First-principles data

Formula & Symmetry & Case & Method & Remark & Result & experimental value \\
\hline
ZrBaAs2O8 & P-3 & - & LDA & - & volume 15.0 Å³ per atom & - \\
KAlSe2 & C2 & - & PET-MAD-S 1.6 (machine-learned potential) & - & formation energy -1.32 eV per atom & - \\
cubic SrCl2 & - & - & HSE06 & - & calculated band gap 6.47 eV & band gap = 7.5 eV (Cl K and L2) \\
Rh2PdZn3 & P4/mmm & +0.5% biaxial strain in the (100) plane & PET-OMat-S (machine-learned potential) & - & volume 14.1 Å³ per atom & - \\
Li2LaScTe4 & P2/m & - & AM05 & - & formation energy -1.26 eV per atom & - \\
Nb8Te3S & I4mm & - & rVV10 & - & calculated band gap 0.00 eV & - \\
Cu2BaO3 & Cmmm & - & r2SCAN+rVV10 & doubtful: it includes the strain energy of another functional's geometry & formation energy -1.53 eV per atom & - \\
Zn2MgBaGe2 & C2/m & - & r²SCAN & - & volume 22.0 Å³ per atom & - \\
CuAu3 & Pm-3m & +2.4% shear, axes [110] and [001] & EAM (force field) & - & lowest optical phonon at the zone centre (negative if imaginary) 81.82 cm⁻¹ & - \\
Sr4SSe3 & Pmmm & on the lattice of Ba4SSe3 & TASK & - & calculated band gap 4.19 eV & - \\
MnS2 & R-3m & +3.6% biaxial strain in the (0001) plane & r²SCAN & - & net magnetic moment 1.00 μB per atom & - \\
InRhRuTi & F-43m & - & PET-MAD-S 1.6 (machine-learned potential) & - & lowest optical phonon at the zone centre (negative if imaginary) 197.1 cm⁻¹ & - \\